| crystal | space group | case | method | remark | volume [Å³ per atom] | expt. |
|---|---|---|---|---|---|---|
| Ta2O5 (ditantalum pentoxide) | Cmmm | - | PET-MAD-S 1.6 (machine-learned potential) | - | 13.8 | Ta2O5 (Pmmm): volume = 12.73 Å³/atom (diffraction) |
| tetragonal strontium zirconium trioxide | I4/mcm | - | PET-OMat-S (machine-learned potential) | - | 14.2 | SrZrO3 (Pnma): volume = 13.79 Å³/atom (diffraction) |
| Nb6AlSb | Pm-3 | - | PBE | - | 18.1 | - |
| Ruddlesden-Popper Sr2MnO4 | - | - | SevenNet-0 (machine-learned potential) | not the ground state | 13.4 | volume = 12.80 Å³/atom (diffraction) |
| SiGe3 | P3m1 | +2% biaxial strain in the (0001) plane | GFN1-xTB (tight binding) | - | 24.4 | - |
| Cd4HgSe2Te3 | Imm2 | -1% biaxial strain in the (100) plane | r2SCAN | - | 32.4 | - |
| VNbN | P3m1 | - | PBE | - | 12.3 | - |
| zinc-blende ZnSe | F-43m | -1.2% uniaxial strain parallel to [110] | MACE-MPA-0 (machine-learned potential) | - | 23.6 | unstrained ZnSe (F-43m): volume = 22.76 Å³/atom (diffraction) |